DFT results

When Li2Se (Fm-3m) is measured, the density is 2.91 g/cm³.
Q: What does HSE06 hybrid DFT give for antifluorite lithium selenide in Fm-3m, No. 225?
A: The calculated smallest direct gap is 4.41 eV, the calculated density is 2.89 g/cm3 and the decomposition energy ΔE<sub>d</sub> (compound minus competing phases) is -326 meV/atom.

Task: estimate the PBE disordered spins, mean field result for tetragonal barium manganese nickel arsenide BaMnNiAs<sub>2</sub> in P4/nmm, No. 129 (transition: Néel).
Answer: mean-field estimate of T_N from the spin-disordered state 1572 K

Q: What does HSEsol give for monoclinic cesium thallium titanium oxide CsTlTiO<sub>3</sub> in P2<sub>1</sub>/m, No. 11?
A: The calculated smallest direct gap is 4.01 eV and the calculated density is 6.11 g/cm3.

Task: estimate the HSE06 hybrid DFT result for triclinic S<sub>2</sub>O<sub>4</sub>Cl<sub>2</sub> in P1, No. 1.
Answer: calculated band gap 5.38 eV

Q: What does r2SCAN+U give for Ba3Mn2O5 in C2/m?
A: The total magnetic moment per atom is 0.00 μ_B/atom.

Task: estimate the r2SCAN+rVV10 result for K2BaI4 in Pbam.
Answer: heat of formation -1.83 eV atom⁻¹

In the lab, KLaP2S6 (P21/c) shows a volume of 24.10 Å³/atom (169 K, diffraction).
Task: estimate the r2SCAN meta-GGA result for monoclinic KLaP<sub>2</sub>S<sub>6</sub> in Pc, No. 7.
Answer: volume 24.4 Å³ per atom

Task: estimate the r2SCANh result for hexagonal thallium lutetium oxide TlLuO<sub>2</sub> in P6<sub>3</sub>/mmc, No. 194.
Answer: calculated band gap 2.03 eV

When Ag2Cu2O3 (I41/amd) is measured, the optical gap is 2.2 eV (direct, RF magnetron sputtered film).
Task: estimate the DFT (PBE) result for Ag2Cu2O3 in I41/amd.
Answer: calculated band gap 0.13 eV

Task: estimate the HSE06 hybrid DFT result for tetragonal BaAg<sub>2</sub>SiS<sub>4</sub> in I-42m, No. 121.
Answer: heat of formation -1.04 eV atom⁻¹

When SiO2 (P3221) is measured, the volume is 12.58 Å³/atom (298 K, diffraction).
Q: What does r2SCAN meta-GGA give for SiO2 in P-4m2?
A: The volume is 20.4 Å³ per atom.

Task: estimate the G0W0@r2SCAN result for tetragonal ordered RbMgAs<sub>0.5</sub>P<sub>0.5</sub> in P4mm, No. 99.
Answer: calculated smallest vertical QP gap minus fundamental QP gap (G₀W₀ without e–h interaction) 0.07 eV